Calculated properties

DFT (PBEsol) gives macedonite (TiPbO3) (under uniaxial strain of -3.6% in the [100] direction) an average volume per atom of 13.1 Å3/atom. When unstrained TiPbO3 (P4mm) is measured, the volume is 12.62 Å³/atom (298 K, diffraction).
rVV10 predicts that Zn2Ta (space group No. 139) has an average volume per atom of 15.8 Å3/atom.
hybrid DFT (HSE06) predicts that MgPbCdZnTe4 (space group P2/m) has an average volume per atom of 28.9 Å3/atom.
HSE03 gives rock-salt ZnSe an average volume per atom of 19.0 Å3/atom. In experiments on ZnSe (F-43m), the volume is 22.76 Å³/atom (diffraction).
PET-OMat-S+D3(BJ) (machine-learned potential) predicts that AlKSi (space group No. 194) has an average volume per atom of 27.5 Å3/atom.
hybrid DFT (HSE06) gives α′-Ag3In (space group Pm-3m) (+1% uniaxial strain along [111]) (remark: doubtful: the k-mesh, or the interpolation on it, may be too coarse) an average volume per atom of 18.8 Å3/atom. Experiment gives unstrained Ag3In (Pm-3m) a volume of 17.79 Å³/atom (diffraction).
r2SCAN+rVV10 gives Au8TiZr (space group No. 83) an average volume per atom of 17.2 Å3/atom.
DFT (PBEsol) gives ZnSnSe (space group P3m1) an average volume per atom of 21.8 Å3/atom.
DFT (PBEsol) predicts that ScLiCs2Cl6 (space group No. 225) has an average volume per atom of 26.1 Å3/atom. Experimentally, ScLiCs2Cl6 (R-3m) has a volume of 27.66 Å³/atom (diffraction).
MEAM (force field) gives MoPt2-type Ni2V (remark: doubtful: it relaxed to a cell whose proportions differ from the given one's by over 8%) an average volume per atom of 12.1 Å3/atom. As measured, Ni2V (Immm) has a volume of 11.57 Å³/atom (diffraction).
DFT (PBEsol) gives Li12Bi3Sb (space group Pm-3m) an average volume per atom of 18.0 Å3/atom.
DFT (PBEsol) predicts that Cu2CdSnS2Te2 (space group Fmm2) (at 0.5 GPa) has an average volume per atom of 24.6 Å3/atom.
rMS-RPBEl predicts that ScGe2NbO8 (space group I-4) has an average volume per atom of 10.3 Å3/atom.
optB88-vdW gives Pb2TeI2 (space group No. 166) an average volume per atom of 41.3 Å3/atom.
DFT (r2SCAN) predicts that ScHfPtPd (space group F-43m) has an average volume per atom of 18.0 Å3/atom.
DFT (r2SCAN) gives Rh5Co (space group P4/mmm) (at 1.5 GPa) (remark: doubtful) an average volume per atom of 13.3 Å3/atom.
PET-MAD-S 1.6 (machine-learned potential) gives TlAsF4 (space group C2) an average volume per atom of 18.7 Å3/atom.
SCAN predicts that Nb2NiSi2 (space group Immm) has an average volume per atom of 14.1 Å3/atom.
MS-B86bl gives Cu4RuNb (space group No. 216) an average volume per atom of 12.5 Å3/atom.
DFT (LDA) gives CdNi2Ba (space group No. 166) an average volume per atom of 21.3 Å3/atom.
HISS gives InZnAgTe3 (space group No. 1) an average volume per atom of 31.9 Å3/atom.
DFT (PBEsol) predicts that Si (space group No. 12) (under 2 GPa) has an average volume per atom of 20.4 Å3/atom. When Si (Fd-3m) at ambient pressure is measured, the volume is 20.02 Å³/atom (300 K, diffraction).
MACE-MPA-0 (machine-learned potential) gives GaCu2BS4 (space group No. 121) an average volume per atom of 16.6 Å3/atom.
hybrid DFT (HSE06) gives Ir4Sc2Mg2B (space group No. 139) an average volume per atom of 15.1 Å3/atom.
r2SCAN+rVV10 gives Au2CrO2 (space group P-3m1) (+0.5% biaxial strain in the (0001) plane) an average volume per atom of 13.0 Å3/atom.
rVV10 predicts that I8BrCl3 (space group No. 1) has an average volume per atom of 39.0 Å3/atom.
GAM predicts that Mg2AgCa3 (space group No. 123) has an average volume per atom of 29.5 Å3/atom.
mBEEF predicts that HfRu3B (space group Pm-3m) has an average volume per atom of 13.4 Å3/atom.
PET-OMat-S (machine-learned potential) predicts that Mg2Be2SeTe3 (space group No. 160) has an average volume per atom of 26.6 Å3/atom.
mBEEF gives CsK2Br3 (space group P-3m1) an average volume per atom of 40.9 Å3/atom.
DFT (PBEsol) gives TaMo3Ru4Au4 (space group Imm2) an average volume per atom of 15.6 Å3/atom.
DFT (r2SCAN) predicts that HgPdHf4 (space group No. 123) has an average volume per atom of 20.4 Å3/atom.